Relaxed structures from a DFT study of α-Ga2O3 (R-3c) with Ge on 1.56% of the Ga sites (6.5×10²⁰ cm⁻³); periodic array of neutral dopants, at the undoped r2SCAN lattice

They can include metastable forms, forms that only their symmetry keeps from distorting, and reference structures, such as a clean host or a free molecule. Many lattices were held, and may come from another functional.

A doped cell (63 Ga, 1 Ge and 96 O atoms), relaxed in r2SCAN on the undoped crystal's lattice:
160
Lattice="9.971 5.7568 4.4812 -9.971 5.7568 4.4812 0 -11.5135 4.4812" pbc="T T T"
O -1.739 0.13 1.126
Ga 0.002 0.001 1.942
Ga 0.006 -2.881 2.531
Ga -2.495 1.435 2.541
Ga 2.491 1.438 2.542
O -0.755 -7.323 3.359
O 1.732 -5.624 3.362
O -0.984 -4.313 3.361
O -3.251 -3.002 3.366
O 1.74 -3.01 3.359
O -0.745 -1.31 3.357
O -3.479 -0.013 3.38
O 1.514 0 3.359
O -0.758 1.307 3.366
O 4.231 1.31 3.356
O -3.252 3.008 3.359
O 1.735 3.009 3.361
O -5.966 4.312 3.362
O -0.984 4.32 3.363
Ga -0.006 -5.753 4.188
Ga -2.471 -1.444 4.165
Ga 2.492 -1.441 4.183
Ga -4.986 2.871 4.188
Ga -0.002 2.879 4.186
Ga 4.986 2.878 4.187
Ga -0.005 -8.632 4.779
Ga -2.493 -4.307 4.772
Ga 2.493 -4.319 4.776
Ga -4.995 -0.005 4.772
Ga -0.001 0.002 4.777
Ga 4.987 -0.001 4.778
Ga -7.477 4.318 4.776
Ga -2.493 4.311 4.779
Ga 2.492 4.317 4.778
Ga 7.478 4.319 4.778
O 0.982 -10.071 5.601
O -1.738 -8.764 5.603
O 3.242 -8.76 5.596
O 0.749 -7.063 5.602
O -4.227 -7.042 5.595
O 3.478 -5.769 5.585
O -1.523 -5.747 5.603
O -4.245 -4.367 5.642
O 0.754 -4.448 5.6
O -6.645 -2.776 5.642
O 3.248 -2.752 5.598
O -1.743 -2.737 5.602
O -4.067 -1.492 5.642
O 0.978 -1.437 5.6
O 5.968 -1.438 5.607
O -6.729 -0.141 5.602
O -1.759 -0.14 5.595
O 3.25 -0.132 5.6
O 8.235 -0.13 5.608
O -4.233 1.555 5.603
O 0.755 1.568 5.608
O 5.743 1.569 5.604
O -6.496 2.877 5.6
O -1.512 2.877 5.603
O 3.473 2.877 5.604
O 8.46 2.881 5.6
O -9.212 4.189 5.598
O -4.229 4.181 5.602
O 0.757 4.186 5.607
O 5.741 4.189 5.604
O -6.714 5.897 5.585
O -1.74 5.886 5.601
O 3.246 5.886 5.6
O -4.006 7.188 5.596
O 5.966 7.197 5.608
Ga -2.487 -7.196 6.426
Ga 2.483 -7.189 6.432
Ga 0.003 -2.88 6.423
Ga 4.985 -2.881 6.423
Ga -7.479 1.443 6.423
Ga -2.495 1.444 6.426
Ga 2.495 1.435 6.422
Ga 7.481 1.443 6.422
Ga -4.986 5.745 6.432
Ga -0.002 5.758 6.423
Ga 4.981 5.757 6.422
Ge -4.986 -2.878 6.493
Ga -4.987 -5.784 7.017
Ga -0.004 -5.753 7.019
Ga 4.986 -5.755 7.023
Ga -7.501 -1.424 7.017
Ga -2.468 -1.427 7.017
Ga 2.488 -1.443 7.013
Ga 7.476 -1.435 7.022
Ga -4.986 2.873 7.019
Ga 0.005 2.878 7.022
Ga 4.986 2.878 7.015
Ga -2.491 7.195 7.023
Ga 2.492 7.202 7.013
O 4.005 -7.198 7.837
O -8.225 -5.88 7.837
O -3.255 -5.882 7.838
O 1.735 -5.885 7.841
O 6.724 -5.885 7.842
O -5.721 -4.162 7.814
O -0.766 -4.183 7.837
O 4.229 -4.19 7.84
O 9.219 -4.186 7.844
O -8.452 -2.875 7.838
O -3.506 -2.873 7.814
O 1.509 -2.88 7.84
O 6.496 -2.876 7.847
O -5.73 -1.6 7.814
O -0.751 -1.566 7.843
O 4.223 -1.578 7.838
O -3.249 0.122 7.838
O 1.743 0.13 7.842
O -5.965 1.428 7.837
O -0.979 1.437 7.84
O 4.011 1.438 7.848
O -3.249 2.745 7.844
O -5.741 4.445 7.841
O -0.753 4.447 7.847
O 4.226 4.443 7.848
O -3.473 5.755 7.842
O 1.507 5.767 7.838
O -0.757 7.068 7.84
O 4.227 7.061 7.842
O -3.25 8.766 7.837
O 1.737 8.769 7.84
O 6.714 0.141 7.861
O 1.751 2.75 7.861
Ga 4.97 -0.016 8.647
Ga 2.486 4.339 8.647
Ga -7.488 -4.312 8.67
Ga -2.493 -4.328 8.67
Ga 2.492 -4.317 8.664
Ga 7.48 -4.317 8.668
Ga -4.976 0.006 8.67
Ga 0.007 0.003 8.67
Ga -2.493 4.316 8.668
Ga 0.001 8.636 8.664
Ga -4.986 -2.878 9.33
Ga -0.001 -2.878 9.257
Ga 4.988 -2.879 9.258
Ga -2.487 1.442 9.26
Ga 2.502 1.434 9.253
Ga -0.002 5.755 9.258
O 0.978 -4.315 10.08
O -1.75 -3.006 10.066
O 3.252 -3.006 10.081
O -4.222 -1.306 10.077
O 0.757 -1.308 10.082
O -1.506 0.004 10.083
O 3.487 0 10.083
O -4.227 1.307 10.082
O 0.77 1.314 10.084
O -1.736 3.009 10.084
O 1.001 4.304 10.076
O 0.756 7.322 10.081
Ga -2.482 -1.434 10.913
Ga 2.49 -1.441 10.904
Ga -0.003 2.874 10.907
Ga 0.005 0.002 11.501
O -0.979 -1.438 12.322
